Simulation summary

According to HSE06 hybrid DFT, Ba2AsBr (R-3m) has a calculated electronic band gap of 1.85 eV. At the r2SCANh level, SrMg24Zn7S32 (P-43m) shows a calculated electronic band gap of 4.19 eV. At the an optimally tuned hybrid with spin-orbit coupling level, cubic pyrochlore Ca2Ta2O7 shows a calculated electronic band gap of 4.65 eV. According to an optimally tuned hybrid with spin-orbit coupling, orthorhombic perovskite CdSnO3 has a calculated electronic band gap of 3.03 eV. When CdSnO3 (Pnma) is measured, the band gap is 3.0 eV (powder). At the DD-r2SCANH with spin-orbit coupling level, In2TeS4 (Pnna) shows a calculated electronic band gap of 2.59 eV. According to r2SCAN+U, VP2O7 (P21) has a calculated electronic band gap of 1.11 eV. According to HSE06 hybrid DFT, LaAsO3 (P21/m) has a calculated electronic band gap of 3.97 eV. According to HSE06+D3, Cu2MgGeTe3S (Cm) has a calculated electronic band gap of 1.19 eV. According to HSE06 hybrid DFT, Sc6GeS5 (C2/m) has a calculated electronic band gap of 0.00 eV. According to r2SCAN+rVV10, MnPdTe4 (C2/m) has a calculated electronic band gap of 0.00 eV. At the HSE06 hybrid DFT level, Cd7P10 (Fdd2) shows a calculated electronic band gap of 1.81 eV. At the HSE06 hybrid DFT level, MgZn2O3 (Immm) shows a calculated electronic band gap of 2.09 eV. Measurements on MgZn2O3 (alloy, P63mc) find a band gap of 3.99 eV (film, optical transmission). According to HSE06 hybrid DFT, KAlTe2 (C2/c) has a calculated electronic band gap of 2.85 eV. At the HSE06+D3 level, kesterite Cu2ZnSiSe4 shows a calculated electronic band gap of 2.16 eV. In experiments on Cu2ZnSiSe4 (wurtz-stannite, Pmn21), the band gap is 2.2 eV (indirect, E parallel to c, extrapolated to 0 K). According to HSE06 hybrid DFT, NaNbO2 (P63/mmc) has a calculated electronic band gap of 2.28 eV. According to HSE06 hybrid DFT, Ti15RuS32 (R-3m) has a calculated electronic band gap of 0.00 eV. According to r2SCAN meta-GGA, PtAsBr (P42/mmc) has a calculated electronic band gap of 0.00 eV. According to DD-RSH-CAM with spin-orbit coupling, Cd2ZnTe3 (Cc) has a calculated electronic band gap of 1.81 eV. At the DD-r2SCANH with spin-orbit coupling level, LaSeS (P21/c) shows a calculated electronic band gap of 0.43 eV. According to r2SCAN meta-GGA, Sc5Ni2Bi (I4/mcm) has a calculated electronic band gap of 0.00 eV. According to HSE06 hybrid DFT, B6As (R-3m) has a calculated electronic band gap of 3.40 eV. In the lab, B6As (R-3m) shows a band gap of 3.47 eV (0 K, photoluminescence at 8-294 K). According to HSE06 hybrid DFT, Cs2PbNb6Cl18 (R-3) has a calculated electronic band gap of 1.58 eV. According to r2SCAN+rVV10, ZnGaSbTe (R3m) has a calculated electronic band gap of 0.93 eV. At the r2SCAN+rVV10 level, Sc3CoC4 (Immm) shows a calculated electronic band gap of 0.00 eV. In the lab, it shows a band gap of 0 eV (a metal, no gap). According to HSE06 hybrid DFT, ZnZrNb2O8 (C2/c) has a calculated electronic band gap of 4.86 eV. According to HSE06 hybrid DFT, Fe7PtSe16 (R-3) has a calculated electronic band gap of 0.00 eV. According to r2SCANh, TiSn7O16 (Immm) (no spin) has a calculated electronic band gap of 3.34 eV. According to r2SCANh, Cu16Hg7BeGe8S32 (Cm) has a calculated electronic band gap of 1.17 eV. According to HSE06 hybrid DFT, Cs2K2OCl2 (I4/mmm) has a calculated electronic band gap of 2.53 eV. According to HSE06 hybrid DFT, Ge(TeO3)2 (P21/c) has a calculated electronic band gap of 5.40 eV. According to r2SCAN meta-GGA, PtPbSb (P2/m) has a calculated electronic band gap of 0.00 eV. At the HSE06 hybrid DFT level, CuSbSe (Pnma) shows a calculated electronic band gap of 0.49 eV.